According to r²SCAN, HfIr2Sc [C2/m] has an average volume per atom of 17.0 Å³ per atom. According to GAM, ordered BeCd0.5Zn0.5Te2 [P3m1] has an average volume per atom of 29.1 Å³ per atom. At the PET-OMAD-S (machine-learned potential) level, ordered Hg0.5Zn0.5Se0.75Te0.25 [Cm] (on the lattice of Cd2Zn2Se3Te) (remark: without LO-TO splitting) shows a highest Γ-point phonon frequency of 214 cm-1. According to r²SCAN, PdPbBr6 [R-3m] has a frequency of the lowest Γ-point optical mode (negative values denote imaginary frequencies) of -36.12 cm-1. According to r²SCAN, Br2I4InRb2Sc [P-1] (remark: without LO-TO splitting) has a highest Γ-point phonon frequency of 238 cm-1. At the GGA-PBEsol level, Al3AsBP3 [Pmm2] (remark: without LO-TO splitting) shows a highest Γ-point phonon frequency of 641 cm-1. According to r²SCAN, GeSi2 [I-4m2] has a K_0 of 89 GPa. According to LDA, Nb3Sb [Pm-3n] (at 8 GPa) has an average volume per atom of 17.0 Å³ per atom. Experiment gives Nb3Sb (Pm-3n) at ambient pressure a volume of 18.24 Å³/atom (diffraction). According to r²SCAN, Mo3S3Se2Te [Cm] (+1.5% biaxial strain in the (001) plane, other dimensions held) has a calculated minimum direct band gap of 1.326 eV. According to GGA-PBEsol, ZrCuSn [P-6m2] (remark: without LO-TO splitting) has a highest Γ-point phonon frequency of 224 cm-1. At the GGA-PBEsol level, Y3IrNi2 [P4/mmm] shows a formation enthalpy of -0.49 eV per atom. According to WC, AgInSe4Zn2 [I-42m] (-4.5% biaxial strain in the (001) plane) has a calculated band gap of 0.24 eV. According to HSE12, Ge2La2Se [R-3m] (+0.75% shear strain between [0001] and [11-20]) has a density of states within about 0.2 eV of the Fermi energy of 0.242 states/eV per atom, an elastic strain energy of 0.216 meV/atom and a σ_shear of 0.355 GPa. According to SevenNet-l3i5 (machine-learned potential), PtAg2Cu3 [P2/m] has a frequency of the lowest Γ-point optical mode (negative values denote imaginary frequencies) of 49.59 cm-1. According to GGA-PBEsol, CuOPPd [P4/nmm] has a density of states within about 0.2 eV of the Fermi energy of 0.606 states/eV per atom, an isotropic shear modulus μ (Hill approximation) of 21.64 GPa, a modulus of elasticity (Hill average) of 61.12 GPa, a single-crystal elastic constant C11 of 176.5 GPa, a single-crystal elastic constant C12 of 133.2 GPa and a single-crystal elastic constant C13 of 80.77 GPa. At the SevenNet-0 (machine-learned potential) level, As2LaNi2Zn [P-3m1] shows a single-crystal elastic constant C44 of 31.10 GPa, a Poisson's ratio (Voigt–Reuss–Hill average) of 0.413, a longitudinal acoustic velocity (polycrystalline average) of 4.170 km s⁻¹, a transverse acoustic velocity v_T in polycrystalline form of 1.609 km s⁻¹ and a Debye characteristic temperature from elastic data of 210.9 K.